DFT-PBE run on cubic MnFeAs [F4̄3m] finished: energy of formation = -0.10 eV/atom
DFT-r2SCAN run on orthorhombic Y₂Ni₂Al [Immm] finished: volume = 18.7 Å³/atom
DFT-r2SCAN run on tetragonal Zr₃C₂N [I4/mmm] finished: density = 6.77 g/cm³, energy above competing phases = 8 meV/atom, cohesive energy = 7.54 eV/atom, states at Fermi level = 0.20 per eV per atom
time-dependent r2SCAN run on orthorhombic CsBr₃ (cesium tribromide) [Pnma] finished: main peak of electron energy loss by TDDFT = 21.0 eV
DFT-PBEsol run on rhombohedral CaY₂Co₂ [R3̄m] finished: energy of formation = -0.15 eV/atom
DFT-r2SCAN run on orthorhombic TiVB₂ [Amm2] finished: phonon-limited resistivity at 300 K along the best direction in r2SCAN = 8.10 μΩ cm
HSE06, of the electrons alone, at long wavelengths run on trigonal ThZnSbP [P3m1] finished: birefringence = 0.392, refractive index = 3.660
r2SCAN, of the electrons alone, at long wavelengths run on rhombohedral Hg(CNO)₂ [R3̄m] finished: birefringence = 0.678, refractive index = 1.756
DFT-HSE06 run on orthorhombic In₂GaAsTe₃ [Pmm2] finished: calculated least direct gap = 0.39 eV, density = 5.50 g/cm³, energy above competing phases = 42 meV/atom
DFT-r2SCAN run on cubic Fe₃Sn [Pm3̄m] finished: density = 8.49 g/cm³, energy above competing phases = 92 meV/atom, cohesive energy = 4.22 eV/atom, states at Fermi level = 0.39 per eV per atom
DFT-r2SCAN run on Cu3Au-type PtCu₃ finished: energy of formation = -0.16 eV/atom; vs lab value: formation enthalpy = -43.19 kJ/mol, or -0.1119 eV/atom (powder, direct synthesis calorimetry)
a calculation of effective masses (r2SCAN on HSE06's structure, without spin-orbit coupling) run on CdSnO3 [Pnma] finished: mean hole mass = 2.55 mₑ, density-of-states mass of the electrons = 0.20 mₑ, electron mass in the lightest direction = 0.20 mₑ, electron mass in the heaviest direction = 0.21 mₑ, electrons' distance to the next band at their edge = 3.85 eV, density-of-states mass of the holes = 2.79 mₑ